Ti3Mn2In (P4/mmm), (001) surface, no spin; r2SCAN; E_vac − EF: 4.00 eV
In1 Li1 Mg1(10-12) slab (P63/mmc, no. 194); r2SCAN; E_vac − EF: 3.74 eV
Hg2ZnS3 (Cmc21); a photodiode's simulation (drift-diffusion, with HSE06's gap and AMSET on r2SCAN's bands); photodetector bandwidth: 11.88 GHz; bandwidth-efficiency product: 11.88 GHz; photodiode saturation current density: 645.7 A/cm²; quantum efficiency η at λ = 355 nm: 100 %
Pd2 Zn1 (Pnma, no. 62); r2SCAN; hyperbolic bandwidth: 0.00 eV; CIELAB chroma C*ab: 5; CIE L*: 83; CIELAB red–green component: 0.00; CIE b*: 5; lowest of the three principal plasma energies: 3.85 eV
Ag5 Al1 Zn4(105) slab (P4/mmm, no. 123); r2SCAN; E_vac − EF: 4.62 eV
Ag2 Cr1 F8 (P-1, no. 2); r2SCAN; bulk modulus B: 65 GPa
Mn1 O6 Rb1 W1 Y1 (P21, no. 4); PBEsol+DMFT at 600 K with no U on the anions; threshold energy hν for an absorption coefficient of 5 per μm (insulator, DMFT): 2.5 eV; optical absorption coefficient α at λ = 633 nm (DMFT): 0.0 per μm; reflectivity at 633 nm (DMFT): 16 %; paramagnetic-phase gap from DMFT optics: 2.3 eV; solar absorptance αs of the 200 nm insulating film (DMFT): 18 %
Co1 S6 Ti3(11-20) slab (R-3, no. 148); r2SCAN; E_vac − EF: 5.43 eV
zincospiroffite (Zn2Te3O8); HSE06; κph at 300 K along the most thermally conductive direction, from the BTE at the HSE06 level: 2.03 W/(m K)
Al1 B4 Fe2 V1 (Pmmm, no. 47); r2SCAN; ratio of the two largest principal plasma energies (smaller/larger): 0.88; solar absorptivity of a planar surface: 49 %; visible light transmission (VLT) at 10 nm film thickness: 20 %; localized surface plasmon resonance quality factor −ε1/ε2 at 532 nm: 0.00; spectral reflectance at 532 nm: 52 %; reflectance difference between polarizations at 532 nm: 11 points
Ca2 Co1 O6 Te1 (P21/c, no. 14); Boltzmann equation in r2SCAN+U; off-diagonal share of the phonon thermal conductivity at 300 K in an r2SCAN+U BTE calculation: 9.33 %; mean phonon Γ/ω (r2SCAN+U, 300 K): 2.1 %
Bi2 Pb1 Se4 (R-3m, no. 166); r2SCAN+rVV10; minimum directional electron effective mass: 0.14 m_0; largest principal value of the conduction-band effective mass tensor: 0.94 m_0; energy separation to the next conduction band at the CBM: 1.03 eV; smallest splitting between the lowest and next conduction bands near the conduction band minimum: 0.79 eV; energy separation between the CBM and the opposite-spin conduction band edge: 0.00 eV; mh* along the lightest direction: 0.30 m_0
Th3Ni3Sn4 (I-43d); r2SCAN; mass density: 9.94 g/cm^3; energy above the lowest-energy combination of other phases: 20 meV atom⁻¹; E_coh: 5.12 eV atom⁻¹; density of states at the Fermi level: 1.08 per eV per atom
Lu1 Mo1 O4(010) slab (P-1, no. 2); r2SCAN; E_surf: 0.99 J m⁻²
Te4 Ti5(310) slab (I4/m, no. 87); r2SCAN; E_surf: 0.41 J m⁻²
Ca1 Ge1 O3 (P-1, no. 2); r2SCAN; volume: 13.5 Å3/atom; vs observed: volume 14.31 Å³/atom (diffraction)
C1 N3 Ta4 (Pm-3m, no. 221); r2SCAN; heat of formation: -0.91 eV atom⁻¹
Cu2ZnGa (Fm-3m); r2SCAN; shear modulus: 40 GPa; Young's modulus of elasticity: 109 GPa
As1 In1 Se1 Zn1 (R3m, no. 160); r2SCAN+rVV10; max. principal κL (300 K, BTE, r2SCAN): 10.60 W/(m K)
As4 Cd5 Rb2(111) slab (Cmcm, no. 63); r2SCAN+rVV10; E_surf: 0.56 J m⁻²
NiTeO4 (P21/c), temperature: 300, mass of: Te, mass: 51.0; Boltzmann equation in r2SCAN, with Te's mass set to 51 (remark: without scattering by spins); κl,b (300 K, BTE, r2SCAN, mass substitution on one element): 15.51 W/(m K); c-axis lattice thermal conductivity at 300 K from the Boltzmann transport equation in r2SCAN with the atomic mass of one element altered: 21.29 W/(m K)
Al2 Te6 Zn3 (R3, no. 146); HSE06 with spin-orbit coupling where it matters, averaged at 300 K, over all directions; HSE06 mean hole effective mass mh*: 0.79 m_0
Ga3 Mg1 Pt3(0001) slab (R-3, no. 148); r2SCAN; E_vac − EF: 4.43 eV
In4 La3 Sc1 (P4/mmm, no. 123); r2SCAN; mass density: 6.68 g/cm^3; energy above the lowest-energy combination of other phases: 29 meV atom⁻¹; E_coh: 3.78 eV atom⁻¹; density of states at the Fermi level: 0.56 per eV per atom